Simulation summary

DFT-LDA gives CoPt2Ni2Si4 in P3m1, #156 (-0.5% [0001] uniaxial strain) a density of states within about 0.2 eV of the Fermi level of 0.481 states/eV per atom, an energy relative to the unstrained cell of 0.207 meV/atom and a uniaxial stress, positive in tension of -1.050 GPa.

r2SCAN+rVV10 gives a sheet of SnSb2S2Te2 (-0.5% biaxial strain in its plane) (remark: doubtful) an ionization energy of 4.58 eV.

GFN1-xTB (tight binding) predicts that ordered W0.75Mo0.25Se2 in Imm2, #44 has a volume of 19.0 Å³/atom.

optB88-vdW predicts that NiCoSi2 in P4/mmm has a density of states within about 0.2 eV of the Fermi level of 0.524 states/eV per atom and a mean Fermi velocity of 4.219 10⁵ m/s.

SevenNet-0 (machine-learned potential) gives MgAl in P2/m, #10 (+0.5% [001] uniaxial strain) a volume of 19.8 Å³/atom.

GGA-PBE gives Sr3V2O7 in I4/mmm, #139 (at the lattice parameters of Sr3Hf2O7) a mean distance to the nearest neighbour of 2.169 Å and a mean distance from the V site to its 6 nearest neighbours of 2.020 Å.

GGA-PBEsol gives gamma-CuTi-type TiAg (at a pressure of 3 GPa) a calculated band gap of 0.00 eV.

DFT-LDA predicts that Sc3GaO6 in R3, #146 (at a pressure of 8 GPa) has a volume of 10.4 Å³/atom.

GGA-PBEsol predicts that MgAg2In in Fm-3m, #225 has a lattice constant a of 6.637 Å, a density of 8.061 g/cm³ and a mean distance to the nearest neighbour of 2.874 Å.

DFT-LDA gives VMoS4 in P-6m2, #187 a net magnetic moment of 0.00 μB/atom.

GGA-PBEsol gives LaAs2FeO6 in R3m, #160 a calculated band gap of 0.98 eV.

GGA-PBEsol gives Pb3Sn2TiO9 in Pm (+0.8% biaxial strain in the (001) plane) (remark: doubtful) a hole mass (harmonic mean over directions) of 0.795 m_e.

r2SCAN0 predicts that Sc4Al3N7 in R-3m, #166 (R-3m configuration, 29% heteroatomic pairs) has a calculated smallest direct gap of 3.745 eV.

SevenNet-l3i5+D3(BJ) (machine-learned potential) gives PbSi5N8 in R-3m, #166 an elastic constant C44 of 164.8 GPa, a Poisson's ratio (Hill average) of 0.215, a longitudinal speed of sound in a polycrystal of 8.843 km/s, a transverse speed of sound in a polycrystal of 5.329 km/s and an elastic Debye temperature of 830.0 K.

r2SCAN meta-GGA gives TaW3S4Se4 in P3m1, #156 (remark: doubtful) a density of states within about 0.4 eV of the Fermi level of 0.181 states/eV per atom.

SevenNet-l3i5+D3(BJ) (machine-learned potential) gives K2ClBr in R-3m (+1.5% uniaxial strain along [11-20]) (remark: without LO-TO splitting) a highest zone-center phonon frequency of 145 cm-1.

r2SCAN+D3(BJ)-ATM predicts that Ta3WSi8 in C2, #5 has a density of states within about 0.4 eV of the Fermi level of 0.420 states/eV per atom.

HSE06@PBE gives SnGe2SeTe2 in P3m1, #156 a calculated smallest direct gap of 0.514 eV.

Experiment gives VN (Fm-3m) a volume of 8.77 Å³/atom (diffraction). PET-OMAD-S (machine-learned potential) gives cubic VN a volume of 8.4 Å³/atom.

PET-OMat-S (machine-learned potential) predicts that BaHfSb2 in I4/mmm, #139 (remark: without LO-TO splitting) has a highest zone-center phonon frequency of 157 cm-1.

PBE+D3(BJ) predicts that CdSnS3 in R3m (-3% uniaxial strain along [1-100]) has a lattice constant a of 3.771 Å, a lattice constant c of 25.64 Å, a density of 5.056 g/cm³, a mean distance to the nearest neighbour of 2.542 Å, a shortest distance from S to its first shell of neighbours of 2.454 Å and a mean transverse strain of 1.343 %.

GGA-PBEsol gives ordered Hf0.5Ti0.5O2 in P4/mmm, #123 (remark: doubtful) a hole mass (harmonic mean over directions) of 0.628 m_e.

GGA-PBEsol predicts that Mg2ZnO3 in C2/m, #12 has a hole mass (harmonic mean over directions) of 1.348 m_e.

GGA-PBEsol predicts that TlGaPAs in P3m1, #156 (+2% [0001] uniaxial strain) has a volume of 25.1 Å³/atom.